Computed values

Task: estimate the r²SCAN result for Sn2Ge3 in Imm2.
Answer: average volume per atom 28 Å^3/atom

Task: estimate the SevenNet-l3i5 (machine-learned potential) result for V3Cr in P4/mmm (on the lattice of Ta3Cr) (remark: without LO-TO splitting).
Answer: highest optical phonon frequency at Γ 147 cm-1

Q: What does PBEsol give for NbWSbP in Imm2 (on the lattice of NbWAsP)?
A: The electron-phonon resistivity at 300 K is 19 micro-ohm cm.

Task: estimate the r²SCAN result for Ba3Rh6Zn2Cd in C2/m.
Answer: mean interatomic distance between zinc and its 6 nearest neighbouring atoms 2.593 Å and mean interatomic distance between cadmium and its 6 nearest neighbouring atoms 2.660 Å

Task: estimate the OFR2 result for PtPd3 in Cmmm.
Answer: average volume per atom 15 Å^3/atom

Q: What does mBEEF give for chalcopyrite CuAlS2 in I-42d (+1% uniaxial strain along [001])?
A: The average volume per atom is 19 Å^3/atom.
In experiments on unstrained CuAlS2 (I-42d), the volume is 18.38 Å³/atom (diffraction).

Task: estimate the CHGNet 0.3.0+D3(BJ) (machine-learned potential) result for ordered Sc0.6Al0.4N in R-3m (+2% biaxial strain in the (0001) plane) (remark: without LO-TO splitting).
Answer: highest optical phonon frequency at Γ 686 cm-1

Q: What does r²SCAN give for CaPtGe in Imm2 (at 3 GPa)?
A: The density of states within about 0.2 eV of the Fermi energy is 0.333 states/eV per atom.